{"formula": "TiCoC2", "sg": "P4/nmm", "xc": "revTPSS", "remark": "doubtful: it includes the strain energy of another functional's geometry", "formation energy from the elements [eV/atom]": -0.3}
{"formula": "monoclinic PtTa2Te6", "sg": "No. 12", "case": "pressure: 2 GPa", "xc": "HSE06+D3(BJ)", "calculated E_gap [eV]": 0.0}
{"formula": "triclinic C7H6FN3O4S2", "sg": "No. 1", "case": "+2.4% biaxial strain parallel to (001), zero out-of-plane strain", "xc": "PET-OMAD-S+D3(BJ) (machine-learned potential)", "E_strain [meV atom⁻¹]": 1.320, "⟨σ∥⟩ (tension positive) [GPa]": 0.731}
{"formula": "cubic TiCo", "sg": "No. 221", "xc": "HSE12s", "remark": "doubtful", "magnetization M [Bohr magnetons per atom]": 0.4}
{"formula": "cubic SrPd5", "sg": "No. 216", "xc": "r2SCAN", "density of electronic states g(E) within roughly 0.2 eV on either side of the Fermi level [states/eV per atom]": 0.754, "G_VRH [GPa]": 32.73, "Hill-averaged Young's modulus [GPa]": 89.86, "elastic stiffness constant C11 [GPa]": 155.2, "elastic stiffness constant C12 [GPa]": 98.93, "elastic stiffness constant C44 [GPa]": 36.20}
{"formula": "monoclinic PbCd3S4", "sg": "No. 6", "case": "+2.25% biaxial strain parallel to (001), zero out-of-plane strain", "xc": "HSE06", "average nearest-neighbor distance [Å]": 2.611, "distance from sulfur to the closest atom in its first coordination shell [Å]": 2.575, "longest S–neighbour distance in the first coordination sphere [Å]": 2.971}
{"formula": "tetragonal Pb2TiO4", "sg": "No. 139", "case": "pressure: 12 GPa", "xc": "PBEsol", "cell volume per atom [A^3/atom]": 13}
{"formula": "Li2SiF6", "sg": "P321", "xc": "HSE06", "remark": "doubtful", "directional harmonic mean hole mass ⟨1/mh*⟩⁻¹ [m₀]": 4.462}
{"formula": "MnCo2Zn3", "sg": "Cmmm", "xc": "BEEF-vdW", "density of electronic states g(E) within roughly 0.2 eV on either side of the Fermi level [states/eV per atom]": 0.766, "spin polarization near the Fermi level [%]": -57.48, "largest local magnetic moment (spin contribution) [Bohr magnetons]": 3.072}
{"formula": "NaSrHfNbO6", "sg": "F-43m", "xc": "PBEsol", "me* [m₀]": 0.48}
{"formula": "orthorhombic VTiAs2", "sg": "No. 26", "xc": "MACE-MPA-0 (machine-learned potential)", "bulk modulus [GPa]": 76}
{"formula": "triclinic C18H10Cl2O2S2", "sg": "No. 2", "case": "pressure: 1 GPa", "xc": "HSE06+D3", "calculated E_gap [eV]": 2.0, "measured": "C18H10Cl2O2S2 (P-1) at ambient pressure: optical gap = 2.08 eV (295 K, optical spectroscopy)"}
{"formula": "C8H10P2", "sg": "P21/c", "xc": "r2SCAN+D3(BJ)", "calculated E_gap [eV]": 3.7}
{"formula": "C12H4N2Se2", "sg": "P-1", "xc": "rVV10", "cell volume per atom [A^3/atom]": 13}
{"formula": "Ag2ReCl6", "sg": "Fm-3m", "xc": "PBEsol", "magnetization M [Bohr magnetons per atom]": 0.3}
{"formula": "monoclinic ordered MgAl1.5Ga0.5Te4", "sg": "No. 5", "xc": "r2SCAN", "formation energy from the elements [eV/atom]": -0.7}
{"formula": "monoclinic Pb2SiGe2", "sg": "No. 8", "case": "-1% axial strain in the [100] direction", "xc": "PBEsol", "remark": "doubtful: the average over energy may be far from the value at the Fermi level itself, and can even change the other way", "density of electronic states g(E) within roughly 0.2 eV on either side of the Fermi level [states/eV per atom]": 0.166}
{"formula": "cubic TaMo15", "sg": "No. 221", "xc": "r2SCAN", "density of electronic states g(E) within roughly 0.4 eV on either side of the Fermi level [states/eV per atom]": 0.565}
{"formula": "rhombohedral LiTiPb2O6", "sg": "No. 146", "xc": "PBEsol", "density of electronic states g(E) within roughly 0.2 eV on either side of the Fermi level [states/eV per atom]": 0.280}
{"formula": "Hf4PtPd", "sg": "P4/mmm", "case": "+1.5% biaxial strain in the (001) plane", "xc": "HSE06", "calculated E_gap [eV]": 0.0}
{"formula": "trigonal Sb3Ga3N5As", "sg": "No. 156", "xc": "r2SCAN+D3(BJ)", "unit-cell parameter a [Å]": 3.244, "unit cell dimension c [Å]": 22.93, "crystal density [g cm⁻³]": 5.714, "average nearest-neighbor distance [Å]": 2.044, "distance from antimony to the closest atom in its first coordination shell [Å]": 2.135, "longest Sb–neighbour distance in the first coordination sphere [Å]": 2.246}
{"formula": "trigonal ZrTiVN3", "sg": "No. 164", "case": "P-3m1-type order, 0% pairs of dissimilar atoms", "xc": "PBEsol", "density of electronic states g(E) within roughly 0.4 eV on either side of the Fermi level [states/eV per atom]": 0.561, "ΔE vs. P3m1 order [meV atom⁻¹]": 5.818}
{"formula": "Mg6SSeTe4", "sg": "P3m1", "case": "+1.12% shear strain between [0001] and [11-20]", "xc": "PBEsol+D3", "calculated E_gap [eV]": 1.8}
{"formula": "trigonal La2SiBr2", "sg": "No. 164", "xc": "GW (G₀W₀@HSE06)", "calculated E_gap [eV]": 0.7}